First-principles data

formula, space group, system, functional, remark, result, experiment
KNbO2S, P4mm, +4.5% biaxial strain in the (001) plane, HSE06@PBE, -, theoretical band gap 3.45 eV, -
γ-Si3N4, Fd-3m, -, PET-MAD-S 1.6+D3(BJ) (machine-learned potential), -, volume 8.2 Å³ per atom, "Si3N4 (P63/m): volume = 10.39 Å³/atom (150 K, diffraction)"
As1 In1 S4, -, "2D sheet, strained +1% along both in-plane axes", PBE, "doubtful: the average over energy may be far from the value at the Fermi level itself, and can even change the other way", density of states within about 0.2 eV of the Fermi level 0.385 states/eV per atom, -
hexagonal Al1 La1 O3, #194, -, PBE, -, density 5.131 g/cm³; mean distance to the nearest neighbour 1.983 Å; lattice constant a 3.750 Å; lattice constant c 11.37 Å; shortest distance from Al to another atom 1.779 Å, "Al1 La1 O3 (perovskite, R-3c): density = 6.532 g/cm³ (from unit-cell volume)"
alpha-Zr, P63/mmc, +1% uniaxial strain along [11-20], r²SCAN, -, "density of states within about 0.2 eV of the Fermi level 0.852 states/eV per atom; mean Fermi velocity 3.752 10⁵ m/s; energy relative to the unstrained cell 0.859 meV/atom; uniaxial stress, positive in tension 1.158 GPa", -
Ge2CO2, I-4m2, -, GW (G0W0@PBE), -, theoretical smallest direct gap 2.663 eV, -
tetragonal Cd1 O2 Sn1, #129, -, revPBE, -, density of states within about 0.2 eV of the Fermi level 0.185 states/eV per atom, -
orthorhombic K1 La1 O6 Ti2, #38, -, PBE, -, electron effective mass 1.00 electron masses, -
CoNiGeSi, Pm, -, r²SCAN, -, formation energy -0.31 eV per atom, -
LaCuOTe, P4/nmm, -, PBE, -, volume 20.7 Å³ per atom, -
cubic Ni1 Sb1 Sc1, #216, at the lattice parameters of LuNiSb, HSE06, -, theoretical band gap 0.37 eV, unstrained Ni1 Sb1 Sc1 (F-43m): band gap = 0.38 eV (Arrhenius fit of resistivity)
chalcopyrite CuGaSe2, -, [001] axis strained uniaxially by +0.5%, PBEsol+D3(BJ), -, lowest optical phonon at the zone centre (negative if imaginary) 56.17 cm⁻¹, -